Q: What does SG4 give for a (10-11)-oriented surface of rhombohedral Sn4Rh3 (R-3m) (slab thickness = 10.5 Å)?
A: The vacuum work function is 4.15 eV.

Q: What does HSE06 give for the (11-20) surface of Ti4AlC2S (P-6m2) (7.8 Å film)?
A: The calculated bandgap is 0.00 eV.

Task: estimate the PBEsol result for neutral antisite Ca on the La sublattice in hexagonal Sn2Pt4LaCa (P-6m2) (32-atom simulation cell, with respect to the elemental phases).
Answer: formation enthalpy 0.73 eV

Q: What does r2SCAN give for a F atom occupying a N lattice site (site 4 of 5) in triclinic Cr2Ti6C3N5 (P1) (1-in-10 replacement) (remark: doubtful: the cell isn't fully relaxed)?
A: The D(E) averaged from about 0.4 eV below to about 0.4 eV above EF is 0.304 states/eV per atom, the DOS spin polarization near EF is -11.82 %, the total magnetic moment per cell is 8.979 Bohr magnetons and the highest spin moment of any atom is 2.424 Bohr magnetons.

Task: estimate the LDA result for Sc4Sb2PS (Cmmm) (remark: doubtful: it includes the strain energy of another functional's geometry).
Answer: Sc4Sb3S–Sc4P3S mixing energy (Cmmm endmembers as reference) 94.14 meV per atom

Q: What does PET-OMat-S (machine-learned potential) give for hexagonal InMo4GeC2 (P-6m2)?
A: The mean atomic volume is 14.1 A^3/atom.

Task: estimate the PBEsol result for a Mn atom occupying a Co lattice site (site 3 of 3) in orthorhombic Al6CuCo5 (Cmmm) (5% Mn-doped) (remark: doubtful).
Answer: total magnetic moment per cell 1.007 Bohr magnetons

Task: estimate the rVV10 result for a sheet of monoclinic Ta2NiS6 (C2/m) (thickness 1 layer).
Answer: ΔHf -0.87 eV per atom

Q: What does HSE06 give for a (001)-oriented surface of tetragonal HfY2P3 (I4/mmm) (slab thickness = 16.3 Å)?
A: The calculated bandgap is 0.00 eV.

Task: estimate the r2SCAN result for a (11-20)-oriented surface of rhombohedral CuCo3Ru (R3m) (slab thickness = 6.3 Å) (remark: doubtful: it includes the strain energy of another functional's geometry).
Answer: specific surface energy 2.30 J/m2

Q: What does AM05 give for a (100)-oriented surface of tetragonal SnNi3Pt4 (I4/mmm) (slab thickness = 5.8 Å) (remark: doubtful: it includes the strain energy of another functional's geometry)?
A: The specific surface energy is 2.21 J/m2.

Q: What does PBEsol give for a (100)-oriented surface of tetragonal Pd2CaSiP (I4mm) (slab thickness = 8.2 Å)?
A: The D(E) averaged from about 0.2 eV below to about 0.2 eV above EF is 0.512 states/eV per atom.

Q: What does PBEsol give for tetragonal In4AuRh (P4/mmm)?
A: The lowest zone-center optical phonon frequency (negative if imaginary) is 72.20 cm-1.

Task: estimate the vdW-DF3-opt2 result for a (110)-oriented surface of tetragonal Pt4CoV5 (P4/mmm) (slab thickness = 7.5 Å).
Answer: calculated bandgap 0.00 eV

Task: estimate the HSE06 result for triclinic In4Sr2O7N (P1) (two widely spaced dopants) (remark: doubtful: the cell isn't fully relaxed).
Answer: calculated largest gap near EF 2.018 eV, calculated ε(lowest unoccupied) − ε(highest occupied) 2.018 eV, total magnetic moment per cell 2 Bohr magnetons, highest spin moment of any atom 0.757 Bohr magnetons and binding energy Eb of the defect pair (negative for attraction) 0.026 eV

Task: estimate the PBEsol result for tetragonal Ni5Sc4Y (P4/mmm).
Answer: D(E) averaged from about 0.4 eV below to about 0.4 eV above EF 0.687 states/eV per atom

Q: What does r2SCAN give for tetragonal Ta2SrO6 (P4/mmm)?
A: The calculated largest gap near EF is 2.659 eV and the calculated ε(lowest unoccupied) − ε(highest occupied) is 2.659 eV.
In experiments on Ta2SrO6 (phase not stated), the band gap is 4.4 eV (powder).

Q: What does vdW-DF give for tetragonal AlCo4B (I422)?
A: The D(E) averaged from about 0.4 eV below to about 0.4 eV above EF is 1.163 states/eV per atom, the DOS spin polarization near EF is -54.04 % and the highest spin moment of any atom is 1.037 Bohr magnetons.

Q: What does PBEsol give for inverse Heusler Mn2CoGa (F-43m) (remark: doubtful)?
A: The unit-cell parameter a is 5.664 Å.
Measurements on it find a = 5.862 Å (polycrystal, powder XRD).

Task: estimate the r2SCAN result for an In atom occupying a Sn lattice site in triclinic Sn2AuPd8 (P-1) (1-in-6 replacement).
Answer: D(E) averaged from about 0.4 eV below to about 0.4 eV above EF 0.446 states/eV per atom

Q: What does revM11 give for monoclinic SnZnAsSb (Cc)?
A: The calculated largest gap near EF is 4.076 eV and the calculated ε(lowest unoccupied) − ε(highest occupied) is 4.076 eV.

Q: What does PET-MAD-S 1.6 (machine-learned potential) give for SrInGaS4 (I222)?
A: The mean atomic volume is 25.0 A^3/atom.

Q: What does PBEsol give for a (100)-oriented surface of tetragonal PtCoFe2 (I-4m2) (slab thickness = 5.4 Å)?
A: The nearest-neighbor distance averaged over all atoms is 2.498 Å, the film thickness t from the outermost nuclear positions is 3.643 Å and the shortest interatomic contact is 2.474 Å.

Task: estimate the optB88-vdW result for an Ag atom occupying a Rh lattice site (11-fold site) in hexagonal Rh6ScP4 (P-6) (1-in-18 replacement) (remark: doubtful: it includes the strain energy of another functional's geometry).
Answer: energy of substitution 1.71 eV